DFT results

We ran PBEsol on tetragonal Si2Ta (0 0 1) (I4/mmm) (4.1 Å thick film) and found that its vacuum work function is 4.40 eV. As measured, Si2Ta (P6422) has a work function of 4.75 eV.